Calculated properties

According to r2SCAN, Pb2SnCdSe4 in Pm, monoclinic has a mean distance d_avg of the 4 nearest atoms from the Cd site of 2.680 Å.
According to LDA, Ga2Se3S2 in Cm, monoclinic has a heat of formation of -0.38 eV/atom.
At the MACE-MPA-0 (machine-learned potential) level, stannite Cu2HgGeS4 in I-42m, tetragonal (under uniaxial strain of -2.25% in the [110] direction) (remark: without LO-TO splitting) shows an ω_max(Γ) of 332 cm^-1.
According to PBEsol, TiMo2Sn in Ama2, orthorhombic has a wavenumber of the lowest-lying optical phonon at the Brillouin zone centre (negative if imaginary) of 98.96 cm^-1.
At the HSE06 level, W3B2 in P4/mbm, tetragonal (remark: without LO-TO splitting) shows an ω_max(Γ) of 605 cm^-1.
According to PBEsol, kesterite CZTS (under uniaxial strain of -4.5% in the [001] direction) has a mean atomic volume of 19.2 A^3/atom. In experiments on unstrained Cu2ZnSnS4 (I-4), the volume is 20.02 Å³/atom (293 K, diffraction).
At the PBEsol level, SnSi7 in I-42m (-2% biaxial strain in the (001) plane) shows a mean atomic volume of 21.0 A^3/atom.
At the PBEsol level, Zn2TeSe in Cm shows a b of 4.137 Å, a c lattice constant of 10.72 Å, a crystallographic density Dx of 4.696 g/cc, a mean nearest-neighbour distance of 2.481 Å, a conventional unit-cell parameter β of 134.3 ° and a minimum first-shell distance around Se of 2.410 Å.
At the HSE06 level, AgMn2GaTe4 in I-42m, tetragonal (lattice fixed to that of AgZn2GaTe4) shows a max. atomic spin moment ms of 4.604 μ_B.
According to PET-OMat-S (machine-learned potential), CoNiSn4 in R-3m has a K0 of 84 GPa.
According to PBEsol, VMnGa in I4mm, tetragonal (remark: without LO-TO splitting) has an ω_max(Γ) of 348 cm^-1.
According to PET-OMat-S (machine-learned potential), Hf5ZrO3 in P31m, trigonal has a K0 of 154 GPa.
At the AM05 level, L12-ordered CrPt3 ((110) plane strained biaxially by +2.25%) shows a mean atomic volume of 14.7 A^3/atom. Experimentally, unstrained CrPt3 (Pm-3m) has a volume of 14.52 Å³/atom (diffraction).
At the HSE06 level, Ba3SrTa2O9 in P-3m1, trigonal shows an a-axis lattice constant of 5.943 Å, a c lattice constant of 7.625 Å, a crystallographic density Dx of 7.158 g/cc and a mean nearest-neighbour distance of 2.172 Å. When Ba3SrTa2O9 (P-3m1) is measured, a = 5.95, c = 7.47 Å (powder).
According to PET-OMat-S (machine-learned potential), Cd8SeTe7 in P-4m2, tetragonal (remark: without LO-TO splitting) has an ω_max(Γ) of 156 cm^-1.
At the vdW-DF-cx level, Hf2Ta3N4 in P-3m1, trigonal shows an electronic density of states near the Fermi level (within about 0.2 eV) of 0.333 states/eV per atom.